Computed values

ZrTiSe₃S₃ (Pm, No. 6) / rVV10 / mean atomic volume: 21.9 Å^3/atom
Cd6S4TeSe (Cm) / Stillinger-Weber (force field) / mean atomic volume: 26.7 Å^3/atom
LuSb₂O₄Cl (P4/mmm, No. 123) / DFT-PBEsol / mean atomic volume: 15.0 Å^3/atom
Pd₂AuSn (Fm3̄m, No. 225) / MACE-MPA-0 (machine-learned potential) / mean atomic volume: 17.4 Å^3/atom
Au3Cu2In (P-6m2) / AM05 / mean atomic volume: 16.0 Å^3/atom
Pt5Au (P4/mmm), at 10 GPa / DFT-PBEsol / mean atomic volume: 14.8 Å^3/atom
CsGeSbI₆ (P312, No. 149), external pressure of 3 GPa / LAK / mean atomic volume: 42.6 Å^3/atom
SnPbSi2O8 (P2/m) / PET-OMAD-S (machine-learned potential) / mean atomic volume: 10.4 Å^3/atom
tau-MnAl (P4/mmm) / BEEF-vdW / mean atomic volume: 13.2 Å^3/atom
Ta5Ru (C2/m), -1.5% uniaxial strain along [010] / DFT-r2SCAN / mean atomic volume: 17.1 Å^3/atom
MoZnSb (I4mm, No. 107) / DFT (LDA) / mean atomic volume: 16.4 Å^3/atom
wurtzite BeS (P6₃mc, No. 186) / rVV10 / mean atomic volume: 14.6 Å^3/atom
ilmenite-type ZnSiO3 (R-3) / rigid-ion Morse (force field) / mean atomic volume: 9.1 Å^3/atom; vs lab value: ZnSiO3 (C2/c): volume 11.05 Å³/atom (diffraction)
Y₂VCu₃ (R3̄m, No. 166) / DFT-HSE06 / mean atomic volume: 18.7 Å^3/atom
HfPbGe₂O₈ (C2/m, No. 12) / DFT-r2SCAN / mean atomic volume: 11.3 Å^3/atom
Hf3MoC4 (Cmmm) / DFT (LDA) / mean atomic volume: 11.4 Å^3/atom
Sc₂TiCu₃ (Cmmm, No. 65) / DFT-HSE06 (remark: doubtful) / mean atomic volume: 16.6 Å^3/atom
Fe2Pt3Mn (C2/m) / DFT-PBEsol (remark: not the ground state) / mean atomic volume: 13.6 Å^3/atom
Na₄H₂O₂BrCl (Pm, No. 6) / r2SCAN+D4 / mean atomic volume: 15.7 Å^3/atom
CdS (R3m, No. 160), biaxially strained by +2.25% in the (0001) plane / DFT-r2SCAN / mean atomic volume: 26.0 Å^3/atom; vs lab value: unstrained CdS (F-43m): volume 24.81 Å³/atom (diffraction)
GaIn4As3P2 (R3m) / DFT-PBEsol / mean atomic volume: 26.0 Å^3/atom
Cd₃S₂Te (I4̄m2, No. 119) / Stillinger-Weber (force field) / mean atomic volume: 27.6 Å^3/atom
In₃BP₄ (P4̄m2, No. 115) / GFN1-xTB (tight binding) / mean atomic volume: 22.7 Å^3/atom
LaPt₃Cu₂ (P6/mmm, No. 191) / MACE-MPA-0 (machine-learned potential) / mean atomic volume: 17.7 Å^3/atom
CuBC4N4 (P-43m), -1.6% biaxial strain in the (001) plane / DFT-PBEsol / mean atomic volume: 15.4 Å^3/atom
Sc₃Ir₂Cu (Cmmm, No. 65) / r2SCAN+rVV10 / mean atomic volume: 16.5 Å^3/atom
Ta₄TiVN₆ (P6̄, No. 174) / DFT-PBEsol / mean atomic volume: 10.7 Å^3/atom
Li₃ScAs₂ (P3̄m1, No. 164) / PET-OMat-S (machine-learned potential) / mean atomic volume: 16.1 Å^3/atom
NbTaW2Si2 (Fmm2) / DFT-HSE06 / mean atomic volume: 15.1 Å^3/atom
LaAuGa₂ (R3̄m, No. 166), biaxially strained by +3% in the (0001) plane / r2SCAN+SOC / mean atomic volume: 22.7 Å^3/atom
Li₃TaS₄ (P4̄3m, No. 215) / DFT-PBEsol / mean atomic volume: 27.3 Å^3/atom
BaSr₂Te₃ (P3̄m1, No. 164) / r2SCAN-L / mean atomic volume: 39.3 Å^3/atom